DFT results

formula	space group	case	functional	remark	result	measured
VAsBr	-	sheet, two layers, parallel, As over Br	PBE+D3(BJ)	-	DOS within ~0.2 eV of E$_F$ 0.625 states/eV per atom; spin polarization near the Fermi level -23.77 %; largest on-site spin moment 0.779 μ_B; bilayer binding energy 0.395 J m-2	-
Ni2BC	Pmma	1 + 1 superlattice	PBEsol	-	DOS within ~0.4 eV of E$_F$ 0.434 states/eV per atom	-
tetragonal CsNaTe	P4/nmm, No. 129	-	PBE+D3(BJ)	-	atomic volume 39.0 Å3/atom	-
HfWN2	P-6m2	-	PBEsol	-	heat of formation -1.10 eV per atom	-
monoclinic PdBrCl	Cc, No. 9	1 + 1 superlattice	GLLB-SC	-	computed bandgap 1.50 eV	-
SnS$_2$	-	2D sheet, two layers, turned 180°, S over a deeper S	PBE+D3(BJ)	-	EA 5.25 eV	-
monoclinic ordered Sn$_{0.25}$Ge$_{0.75}$S$_{0.5}$Te$_{0.5}$	Pm, No. 6	-	r2SCAN+rVV10	doubtful	CBM effective mass 0.22 m0	-
tetragonal Pb$_2$CSi	P$\bar{4}$m2, No. 115	-	LDA	-	DOS within ~0.4 eV of E$_F$ 0.250 states/eV per atom	-
hexagonal LaGe$_2$	P6/mmm, No. 191	-	PBEsol	-	DOS within ~0.4 eV of E$_F$ 0.604 states/eV per atom	-
tetragonal ordered MgS$_{0.25}$Se$_{0.25}$Te$_{0.5}$	P4mm, No. 99	-	LDA	-	hole effective mass (harmonic mean over directions) 0.540 m0	-
monoclinic PdCo$_2$Pt	C2/m, No. 12	-	SCAN	-	DOS within ~0.4 eV of E$_F$ 0.938 states/eV per atom; spin polarization near the Fermi level -67.78 %; largest on-site spin moment 2.053 μ_B	-
monoclinic Co$_4$NiPtCu$_2$	P2/m, No. 10	1 + 1 superlattice	EAM (force field)	-	atomic volume 11.5 Å3/atom	-
Bi$_2$Te$_3$	-	2D sheet, two layers, parallel, Te over a deeper Te	r2SCAN+rVV10	-	ionization potential 5.30 eV	-
trigonal Ag$_2$MnCoO$_4$	P$\bar{3}$m1, No. 164	1 + 1 superlattice	PBEsol	-	atomic volume 10.9 Å3/atom	-
fcc Ca	-	-	PBEsol	-	atomic volume 40.6 Å3/atom	volume = 43.34 Å³/atom (diffraction)
trigonal WSeS	P$\bar{3}$m1, No. 164	4 + 4 superlattice	GFN1-xTB (tight binding)	-	G$_{VRH}$ 39.15 GPa; E$_{VRH}$ 96.23 GPa; Hill-averaged Poisson ratio 0.229	-
orthorhombic ordered PdGe$_{0.5}$Si$_{0.5}$	Pmn2$_1$, No. 31	-	PBEsol	-	volumetric mass density 8.580 g/cm³; average nearest-neighbor distance ⟨d$_{NN}$⟩ 2.458 Å; a 3.487 Å; b 5.667 Å; cell length c 6.141 Å; average distance d$_{avg}$ from Pd to the 10 nearest atoms 2.687 Å	-
Ag3Au3Sn2	P-6m2	-	PBEsol	-	computed bandgap 0.00 eV	-
PtO$_2$	-	2D sheet, two layers, turned 180°, O over O	LDA	-	ionization potential 6.99 eV	-
orthorhombic PdRuFe$_4$	Cmme, No. 67	2 + 2 superlattice	PBE	-	average distance d$_{avg}$ from Pd to the 14 nearest atoms 2.783 Å	-
InS	-	sheet, two layers, parallel, S over In	PBE+D3(BJ)	-	a 3.874 Å; average nearest-neighbor distance ⟨d$_{NN}$⟩ 2.534 Å; distance between the outermost atomic planes 13.24 Å; vertical separation of the two layer centers 8.063 Å	-
tetragonal Mg$_2$RbAgF$_6$	P4/mmm, No. 123	1 + 1 superlattice	WC	-	hole effective mass (harmonic mean over directions) 3.038 m0	-
fcc Ru	-	-	LDA (VWN)	-	DOS within ~0.4 eV of E$_F$ 1.109 states/eV per atom; Drude plasma energy ħω_p averaged over directions 10.38 eV; direction-averaged resistivity scaling figure of merit (ρ$_{0λ}$) 3.558 10⁻¹⁶ Ω m²	Ru (P63/mmc): product of resistivity and mean free path = 5.06 10⁻¹⁶ Ω m² (film, by Fuchs' model, Fuchs-Sondheimer fit of resistivity against thickness)
WSTe	-	2D sheet, two layers, parallel, S over Te	HSE06	doubtful	ionization potential 3.38 eV	-